Task: estimate the PET-MAD-S 1.6 (machine-learned potential) result for CuGaSSe in P3m1 (uniaxial strain ε = +0.75% along [0001]).
Answer: volume 20.7 Å³/atom

Task: estimate the PBEsol+SOC result for Cu.
Answer: volume 11.4 Å³/atom
Experimentally, it has a volume of 11.81 Å³/atom (diffraction).

Task: estimate the PET-MAD-S 1.6+D3(BJ) (machine-learned potential) result for Bi3SbTe6 in R3m.
Answer: volume 34.5 Å³/atom

Q: What does GFN1-xTB (tight binding) give for β-Sn in I4_1/amd?
A: The volume is 22.2 Å³/atom.
Experimentally, Sn (I41/amd) has a volume of 27.05 Å³/atom (diffraction).

Task: estimate the PET-OMat-S (machine-learned potential) result for KBe2BO3F2 in R32 (under 10 GPa pressure).
Answer: volume 9.4 Å³/atom
Experimentally, KBe2BO3F2 (R32) at ambient pressure has a volume of 11.78 Å³/atom (diffraction).

Task: estimate the SevenNet-l3i5+D3(BJ) (machine-learned potential) result for CaCl2 in Fm-3m (+1% biaxial strain in the (001) plane).
Answer: volume 25.1 Å³/atom
When unstrained CaCl2 (Pnnm) is measured, the volume is 28.09 Å³/atom (diffraction).

Task: estimate the r2SCAN result for CuFCl in F-43m.
Answer: volume 14.3 Å³/atom

Q: What does PBE give for Ta2NbN3 in P-6m2 (+0.8% uniaxial strain along [1-100])?
A: The volume is 11.0 Å³/atom.

Q: What does LDA give for ordered Hf0.5Ti0.5Ge in Pmma (under biaxial strain of +1.5% in the (001) plane)?
A: The volume is 16.7 Å³/atom.

Q: What does PBE+D3(BJ) give for ordered ZrBr2.5Cl1.5 in P1?
A: The volume is 30.8 Å³/atom.

Q: What does PET-MAD-S 1.6 (machine-learned potential) give for SnS in Pnma (-1.5% biaxial strain in the (100) plane)?
A: The volume is 24.8 Å³/atom.
In the lab, unstrained SnS (Pnma) shows a volume of 24.31 Å³/atom (diffraction).

Task: estimate the PBE result for Ag2CuSn in Pm (-1.6% uniaxial strain along [010]).
Answer: volume 17.9 Å³/atom